Simulation summary

TiNbCN [P4/mmm] | GGA-PBEsol | resistivity times mean free path, ρλ (mean over directions): 7.060 10⁻¹⁶ Ω m² | resistivity times mean free path, ρλ (in the basal plane): 7.230 10⁻¹⁶ Ω m² | resistivity times mean free path, ρλ (along c): 6.743 10⁻¹⁶ Ω m² | Poisson's ratio (Hill average): 0.234 | longitudinal speed of sound in a polycrystal: 9.190 km/s | transverse speed of sound in a polycrystal: 5.415 km/s; vs expt.: TiNbCN (alloy, Fm-3m): Poisson's ratio = 0.22 (sound velocity)
TiAgAl2 [I-4m2] | r²SCAN | resistivity times mean free path, ρλ (mean over directions): 9.585 10⁻¹⁶ Ω m² | resistivity times mean free path, ρλ (in the basal plane): 11.48 10⁻¹⁶ Ω m² | resistivity times mean free path, ρλ (along c): 7.203 10⁻¹⁶ Ω m² | Poisson's ratio (Hill average): 0.291 | longitudinal speed of sound in a polycrystal: 5.893 km/s | transverse speed of sound in a polycrystal: 3.199 km/s
IrRhCu2 [P3m1] | GGA-PBEsol | resistivity times mean free path, ρλ (mean over directions): 7.351 10⁻¹⁶ Ω m² | resistivity times mean free path, ρλ (in the basal plane): 6.825 10⁻¹⁶ Ω m² | resistivity times mean free path, ρλ (along c): 8.688 10⁻¹⁶ Ω m² | Poisson's ratio (Hill average): 0.309 | longitudinal speed of sound in a polycrystal: 5.259 km/s | transverse speed of sound in a polycrystal: 2.764 km/s
ZrTaB2 [P4/mmm] | GGA-PBEsol | resistivity times mean free path, ρλ (mean over directions): 9.790 10⁻¹⁶ Ω m² | resistivity times mean free path, ρλ (in the basal plane): 9.864 10⁻¹⁶ Ω m² | resistivity times mean free path, ρλ (along c): 9.646 10⁻¹⁶ Ω m² | Poisson's ratio (Hill average): 0.245 | longitudinal speed of sound in a polycrystal: 6.442 km/s | transverse speed of sound in a polycrystal: 3.743 km/s